[MACE-MPA-0 (machine-learned potential)] BaO6Ru2Sr (space group Fm-3m): lowest optical phonon at the zone centre (negative if imaginary) = -129.0 cm⁻¹
[r2SCAN+D3(BJ)] Sr6GaN5 (space group P63/mcm): elastic Debye temperature = 325.6 K
[DFT (PBEsol)] O6SnSr2Ti (space group P4/mbm): theoretical band gap = 2.04 eV
[revPBE] iron monosilicide (space group Fm-3m) (remark: not the ground state): density of states within about 0.2 eV of the Fermi level = 1.460 states/eV per atom, mean Fermi velocity = 2.596 10⁵ m/s, spin polarisation near the Fermi level = -61.55 %, largest spin moment on one atom = 1.474 μB
[SevenNet-0 (machine-learned potential)] NbOTe (space group Cmmm): shear modulus (Hill average) = 20.99 GPa, Young's modulus (Hill average) = 57.68 GPa
[DFT (PBEsol)] GeSi3W2 (space group Amm2), +2.4% (001) biaxial strain: volume = 14.3 Å³/atom
[RPBE] Pb2SSe (space group R-3m), shear strain of +1.5% between the [1-100] and [0001] directions (remark: without LO-TO splitting): highest zone-center phonon frequency = 184 cm-1
[DFT (PBEsol)] Hf5CN4 (space group R-3m), +2% uniaxial strain along [0001], other dimensions held: density of states within about 0.2 eV of the Fermi level = 0.287 states/eV per atom, energy relative to the unstrained cell = 6.406 meV/atom, uniaxial stress, positive in tension = 8.987 GPa
[AM05] Cd5SeTe4 (space group R3m): hole mass (harmonic mean over directions) = 0.139 m_e
[rigid-ion Morse (force field)] gamma-calcium orthosilicate (space group Pnma): volume = 13.9 Å³/atom; vs expt.: volume = 13.72 Å³/atom (diffraction)
[Stillinger-Weber (force field)] Cd8S4Se3Te (space group P3m1) (remark: without LO-TO splitting): highest zone-center phonon frequency = 368 cm-1
[r2SCAN meta-GGA] Ag3In2Sn (space group P4/mmm), +1.5% uniaxial strain along [100]: volume = 21.0 Å³/atom